Computed values

ordered W0.25Mo0.75C (P63/mmc)
functional: PET-OMAD-S (machine-learned potential)
mean atomic volume: 10.3 Å^3/atom

GeSSe (P3m1)
functional: optB88-vdW
mean atomic volume: 22.1 Å^3/atom

YLuO3 (P3m1)
functional: PBE
mean atomic volume: 13.2 Å^3/atom

Pb3Mg3S2Se4 (P4mm)
functional: r²SCAN
mean atomic volume: 24.7 Å^3/atom

CdHgBe2S4 (P3m1)
functional: optB88-vdW
mean atomic volume: 19.9 Å^3/atom

BaZr3O6 (P4/mmm)
functional: PBEsol
mean atomic volume: 14.0 Å^3/atom

iron diantimonide (Pnnm)
functional: LDA
mean atomic volume: 19.0 Å^3/atom
experiment: volume 20.32 Å³/atom (diffraction)

Mg4GeSiO8 (C2/m)
functional: PBE
mean atomic volume: 10.3 Å^3/atom

BaPb2Sn3O9 (P4/mmm)
functional: LDA
mean atomic volume: 13.4 Å^3/atom

Ge2Ga2O5 (P-3m1)
functional: LDA
mean atomic volume: 11.3 Å^3/atom

AuPd4In3 (P-6m2)
functional: PBEsol
mean atomic volume: 18.1 Å^3/atom

KY3S3TeSe (P-6)
functional: PBEsol
mean atomic volume: 39.2 Å^3/atom

MnCoSeTe (P3m1), +1.5% uniaxial strain along [0001]
functional: PBEsol
mean atomic volume: 17.0 Å^3/atom

Li2SbNbO6 (P4/mmm)
functional: MACE-MPA-0 (machine-learned potential)
mean atomic volume: 12.5 Å^3/atom

SnMoO5 (P21/m), +0.8% biaxial strain in the (001) plane
functional: rev-vdW-DF2
mean atomic volume: 12.8 Å^3/atom

ordered Mg0.5Zn0.5O (Cmmm), started as Cmmm (form 1)
functional: PBE+D4
mean atomic volume: 12.7 Å^3/atom